| compound | space group | system | measured | theory | remark | calculated minimum direct band gap [eV] |
|---|---|---|---|---|---|---|
| thortveitite-type Zn$_{2}$P$_{2}$O$_{7}$ | - | - | - | HSE | - | 6.070 |
| ilmenite CdSnO$_{3}$ | R$\bar{3}$ | - | band gap 3.07 eV (ilmenite) | GGA-PBE | - | 1.049 |
| ScAlN$_{2}$ | P4/mmm | - | - | HSE03 | - | 1.597 |
| K$_{2}$LaYTe$_{4}$ | C2/m | - | - | HSE06@PBE | - | 2.198 |
| Pb$_{2}$HfTiO$_{6}$ | P4/mmm | under 10 GPa pressure | - | GGA-PBEsol | - | 1.603 |
| ZrSnSSe3 | P3m1 | +1% biaxial strain in the (0001) plane | - | vdW-DF-cx | - | 0.905 |
| Ba$_{2}$ZrTiO$_{6}$ | Pmm2 | -1.5% (001) biaxial strain | - | GGA-PBE | - | 2.853 |
| TiSn$_{2}$S$_{3}$Se$_{3}$ | P3m1 | -0.75% (0001) biaxial strain | - | HSE | - | 1.027 |
| orthorhombic CaCl$_{2}$ | Pnnm | -2% (100) biaxial strain | unstrained CaCl2 (Pnnm): band gap 10.5 eV (single crystal, XPS and quantum yield) | HSE | - | 7.057 |
| KLaSn2O6 | I-42m | - | - | GGA-PBEsol | - | 1.694 |
| cubic PbHfO$_{3}$ | - | - | PbHfO3 (perovskite, Pbam): band gap 3.4 eV (optical measurement) | HSE06@PBE | - | 3.534 |
| Pb$_{2}$SbVO$_{6}$ | Amm2 | in the Pb$_{2}$SbTaO$_{6}$ lattice | - | AM05 | doubtful: the gap is so narrow that the bands may be crossed or inverted | 0.215 |
| GaAl$_{2}$PAs$_{2}$ | Cm | -2.25% biaxial strain in (001), no Poisson relaxation | - | r²SCAN | - | 1.826 |
| Al$_{4}$PAsSb$_{2}$ | Cm | +1% (100) biaxial strain | - | HSE06@PBE | - | 1.004 |
| CdZnSn2O6 | R3 | -2.25% biaxial strain in the (10-10) plane | - | HSE06@PBE | - | 3.042 |
| Al$_{2}$NP | P3m1 | +1% (0001) biaxial strain | - | HSE | - | 0.330 |
| MgPbZnS3 | P3m1 | - | - | GGA-PBE | - | 1.634 |
| cubic GaP | - | - | smallest direct gap 2.77 eV (E0 transition) | GW (G0W0 from PBE) | - | 2.330 |
| CdZnGa$_{4}$O$_{8}$ | F$\bar{4}$3m | -3.6% (110) biaxial strain | - | HSE06@PBE | - | 3.615 |
| MgGeSSe | R3m | - | - | GW (G0W0 from PBE) | - | 1.613 |
| Ga$_{2}$S$_{2}$Te | I4$_{1}$md | under 4 GPa pressure | - | HSE06@PBE | - | 2.797 |
| GeBiInTe4 | - | sheet, +1% biaxial strain in its plane | - | LDA | - | 0.667 |
| MgZn$_{2}$O$_{3}$ | P6$_{3}$mc | - | MgZn2O3 (alloy, P63mc): band gap 3.99 eV (film, optical transmission) | PBE+D3 | - | 1.478 |
| Cs$_{2}$YAuCl$_{6}$ | Fm$\bar{3}$m | in the Rb$_{2}$YAuCl$_{6}$ lattice | - | PBE0@PBE | - | 4.711 |
| SiGe | P3m1 | - | - | HSE06@PBE | - | 0.778 |
| CTiO4 | F-43m | - | - | r2SCAN0 | - | 6.604 |
| Pb$_{3}$Sn$_{2}$TiO$_{9}$ | Pm | - | - | TPSS | - | 2.208 |
| InGa$_{3}$N$_{4}$ | P$\bar{4}$m2 | +2.4% biaxial strain in (001), no Poisson relaxation | In0.25Ga0.75N (alloy, wurtzite, P63mc): band gap 2.71 eV (film, spectroscopic ellipsometry) | HSE06@PBE | - | 1.763 |
| AuPSn$_{2}$O$_{6}$ | Pmm2 | - | - | GGA-PBE | - | 0.331 |
| Bi$_{3}$Sb$_{3}$Se$_{4}$Te$_{5}$ | Cm | - | - | PBE+D3(BJ) | doubtful: the gap is so narrow that the bands may be crossed or inverted | 0.063 |
| WMoO$_{6}$ | P4mm | -0.8% (001) biaxial strain | - | LDA | doubtful: the gap is so narrow that the bands may be crossed or inverted | 0.141 |
| Hf$_{2}$ZrS$_{6}$ | P$\bar{3}$m1 | -2.25% biaxial strain in (0001), no Poisson relaxation | - | HSE06@PBE | - | 2.481 |